Task: estimate the GW (G0W0@PBEsol) result for a neutral Br-on-Cl antisite in Cs3ClBr2 (P-3m1) (24-atom cell).
Answer: computed largest gap near EF 6.725 eV and computed HOMO-LUMO gap 6.725 eV

Task: estimate the HSE06+D3(BJ) result for Ge incorporated on the Sn sublattice in Pt2 S4 Se2 Sn1 (P3m1) (1 in 4).
Answer: computed largest gap near EF 0.806 eV and computed HOMO-LUMO gap 0.806 eV

Q: What does r2SCAN give for Cu incorporated on the Ag sublattice in beta-AgAlO2 (1 in 8) (remark: doubtful)?
A: The computed largest gap near EF is 0.533 eV.
In experiments on undoped AgAlO2 (Pna21), the band gap is 2.83 eV.

Task: estimate the r2SCAN+rVV10 result for BaCaSn2O6 (Pmn21).
Answer: computed largest gap near EF 2.517 eV and computed HOMO-LUMO gap 2.517 eV

Q: What does HSE06 give for K substituting for Sr in SrHfO3 (Pnma) (1 in 8) (remark: doubtful: the run may have ended in a false, metastable or unconverged electronic or spin state)?
A: The computed largest gap near EF is 5.532 eV and the computed HOMO-LUMO gap is 0.000 eV.
As measured, SrHfO3 (Pnma) has a band gap of 6.1 eV (film, spectroscopic ellipsometry).

Task: estimate the r2SCAN result for Sc6IrO12 (scandium iridium oxide) (R-3).
Answer: computed largest gap near EF 2.596 eV and computed HOMO-LUMO gap 0.861 eV

Task: estimate the ωB97X result for As incorporated on the N sublattice (site 4 of 4) in ordered Ga0.75Al0.25N (R3m) (1 in 16).
Answer: computed largest gap near EF 6.963 eV and computed HOMO-LUMO gap 6.963 eV
As measured, Ga0.75Al0.25N (alloy, P63mc) has a band gap of 3.95 eV (film, 106 nm, 300 K, spectroscopic ellipsometry).

Q: What does HSE06 give for In3 P2 Sb1 (Cm)?
A: The computed largest gap near EF is 0.261 eV and the computed HOMO-LUMO gap is 0.261 eV.